First-principles data

DFT-r2SCAN run on intermetallic AuCuSn₈ (C222), -1.2% biaxial strain in the (100) plane finished: DOS within ~0.2 eV of EF = 0.397 states/eV per atom
PBE+D3(BJ) run on Pt₃Se₄S₂ (R3), -1% biaxial strain in the (0001) plane finished: perpendicular strain ε⊥ along the (0001) normal = 1.599 %
DFT-PBEsol run on tungsten aluminum nitride WAlN₂ (P3m1) finished: DOS within ~0.2 eV of EF = 0.679 states/eV per atom, Fermi velocity averaged over the Fermi surface = 2.413 10⁵ m/s
DFT (LDA) run on rhombohedral Sb (R3̄m), +4.5% shear strain between [0001] and [1-100] finished: calculated energy band gap = 0.00 eV; vs experiment: unstrained Sb (amorphous): band gap = 0.1 eV
revPBE run on gallium yttrium hydride GaY₂H₉ (P3̄m1) finished: conduction-band effective mass = 0.90 m_e
DFT-r2SCAN run on rock-salt LiCl (Fm3̄m), -2% biaxial strain in the (001) plane finished: lowest q = 0 optical phonon frequency ν_opt (minus sign if imaginary) = 147.3 cm^-1, ⟨ε∞⟩ = 2.858, directionally averaged long-wavelength refractive index = 1.690, linear birefringence (e-ray index minus o-ray index) = 0.005; vs experiment: unstrained LiCl (Fm-3m): refractive index = 1.662 (at 589 nm, 298 K); unstrained LiCl (NaCl structure, Fm-3m): electronic permittivity = 2.75 (290 K)
DFT-PBE run on Ni2Cu3 (C2/m), +1% biaxial strain in the (001) plane finished: cell volume per atom = 11.6 Å^3/atom
HSE06@PBE run on 2H-WSSe (P6₃mc) finished: calculated energy band gap = 1.22 eV; vs experiment: WSSe (P3m1): optical gap = 1.84 eV (film, 1 layer, photoluminescence band centre)
PW91 run on W2SSe3, sheet, +1% uniaxial strain in its plane, at right angles to a shortest lattice vector finished: calculated direct gap Eg,dir = 1.529 eV
DFT-r2SCAN run on tetragonal K₂SnCl₆, +1.5% uniaxial strain along [001] finished: conduction-band effective mass = 0.66 m_e
DFT-PBE run on Cd4ZnTe5 (Imm2), -1.5% biaxial strain in the (001) plane finished: conduction-band effective mass = 0.06 m_e
r2SCAN+D3(BJ)-ATM run on In₃GaAs₃Sb (Amm2) finished: Debye temperature derived from elastic moduli = 245.5 K
PBE0@PBE run on wurtzite InP (P63mc) finished: calculated energy band gap = 1.76 eV; vs experiment: InP (P63mc): band gap = 1.42 eV (nanostructure, 300 K, photoluminescence)
PBE0 run on TiSi2C3 (P3m1) finished: calculated energy band gap = 2.74 eV
MACE-MPA-0 (machine-learned potential) run on strontium scandium lead oxide SrSc₂PbO₆ (P4/mmm) finished: modulus of rigidity (Hill average) = 43.05 GPa, E_Hill = 115.8 GPa, elastic tensor component C11 = 218.3 GPa, elastic tensor component C12 = 88.56 GPa, elastic tensor component C13 = 67.75 GPa, elastic tensor component C33 = 236.5 GPa
RPBE run on intermetallic Fe₇Ni (Im3̄m), +1.6% biaxial strain in the (111) plane finished: DOS within ~0.2 eV of EF = 0.790 states/eV per atom, spin polarization near the Fermi level = -41.16 %, maximum local spin moment = 2.676 μB